## SbSBr in Pnma
PBE+D3(BJ) results
mean atomic volume: 26.1 Å³ per atom
measured: volume 26.01 Å³/atom (diffraction)

## Cd2ZnS2Se in P3m1
PBE results
remark: without LO-TO splitting
highest phonon wavenumber at q = 0 (without LO–TO splitting): 304 cm^-1

## Pb2SeTe in R-3m
GFN1-xTB (tight binding) results
mean atomic volume: 27.9 Å³ per atom

## Na$_{2}$MnNiO$_{4}$ in I$\bar{4}$m2, -2.4% (100) biaxial strain
PET-OMat-S (machine-learned potential) results
mean atomic volume: 10.2 Å³ per atom

## MnFe$_{2}$Ni$_{3}$ in P2/m, -2.25% (001) biaxial strain
r²SCAN results
net magnetization: 1.78 Bohr magnetons per atom

## MgZnF$_{4}$ in I4$_{1}$/amd, at 7.5 GPa
GLLB-SC results
theoretical band gap: 8.28 eV

## NbRu in Cmmm
r²SCAN results
heat of formation: -0.10 eV atom⁻¹

## AuAg7 in Pmm2
MACE-MPA-0 (machine-learned potential) results
heat of formation: -0.02 eV atom⁻¹

## LiGaO$_{2}$ in P3m1
MACE-MPA-0 (machine-learned potential) results
heat of formation: -1.99 eV atom⁻¹

## NaPb2Se6I in Fm-3m
SevenNet-0 (machine-learned potential) results
mean atomic volume: 29.2 Å³ per atom

## AlB$_{4}$P$_{5}$ in R3m
PBE results
mean atomic volume: 13.3 Å³ per atom

## Cs4SnPCl3 in P-6m2
PBE results
mean atomic volume: 48.3 Å³ per atom

## AlNbO4 in Cmmm, +3% uniaxial strain along [001]
LDA results
strain energy: 11.01 meV per atom
applied uniaxial stress (σ > 0 for tension): 11.68 GPa

## TiCuInAl in P4mm, same cell size and shape as MnCuInAl
PBE results
mean density of states in a window of roughly ±0.2 eV centred on E$_{F}$: 0.564 states/eV per atom
⟨v$_{F}$⟩: 3.324 10⁵ m/s

## Sn2SiGeTe8 in Imm2
SCAN results
mean density of states in a window of roughly ±0.4 eV centred on E$_{F}$: 0.501 states/eV per atom

## Zr2S3Te in P3m1
r²SCAN+rVV10 results
mean density of states in a window of roughly ±0.2 eV centred on E$_{F}$: 0.410 states/eV per atom

## orthorhombic MgSiN$_{2}$, [010] axis strained uniaxially by +1.2%
PBEsol results
strain energy: 0.975 meV per atom
applied uniaxial stress (σ > 0 for tension): 2.458 GPa

## SnGa in P6$_{3}$mc
r²SCAN+SOC results
mean atomic volume: 28.4 Å³ per atom

## Bi$_{2}$SSe$_{2}$, two-dimensional crystal
PBEsol results
ionisation energy: 5.95 eV

## Al$_{4}$AsP$_{3}$ in P$\bar{4}$3m
HSE06 results
theoretical band gap: 2.00 eV

## LiCuCl$_{2}$ in R$\bar{3}$m, at 3 GPa
PW91 results
hole effective mass (harmonic mean over directions): 1.738 m_e

## Ni$_{4}$AuCuSn$_{2}$ in Amm2
SevenNet-l3i5 (machine-learned potential) results
heat of formation: -0.12 eV atom⁻¹

## ZrTi$_{3}$O$_{8}$ in P2
MACE-MPA-0 (machine-learned potential) results
wavenumber of the lowest-lying optical phonon at the Brillouin zone centre (negative if imaginary): 76.20 cm^-1

## marcasite-type OsP2 in Pnnm, +1.6% uniaxial strain along [010]
PBEsol results
remark: doubtful
average ε$_{∞}$: 18.00
n$_{avg}$ (long-wavelength limit, mean over directions): 4.243

## Sr$_{2}$HfTiO$_{6}$ in Amm2
MACE-MPA-0 (machine-learned potential) results
remark: without LO-TO splitting
highest phonon wavenumber at q = 0 (without LO–TO splitting): 778 cm^-1

## KInS2 in R-3m, +1.5% biaxial strain in the (0001) plane
TASK results
theoretical min. direct gap: 3.536 eV

## InGa$_{3}$AlSb$_{5}$ in R3m, -2% (0001) biaxial strain
PBE results
relative change in the (0001) interplanar spacing: 1.019 %

## cubic SrTiO$_{3}$
PBE results
theoretical band gap: 1.87 eV
measured: band gap 3.2 eV (powder, photoelectrochemical photocurrent spectrum)

## Li$_{3}$Cd in Fm$\bar{3}$m
PET-MAD-S 1.6 (machine-learned potential) results
wavenumber of the lowest-lying optical phonon at the Brillouin zone centre (negative if imaginary): 183.9 cm^-1

## SrHfC$_{4}$ in C2/m
RPBE results
density of states at the Fermi level: 0.243 states/eV per atom

## KAsCO in R3m
PBEsol results
heat of formation: -0.45 eV atom⁻¹

## Ag$_{5}$FCl$_{4}$ in I4/mmm, +3% (100) biaxial strain
r²SCAN results
theoretical band gap: 0.65 eV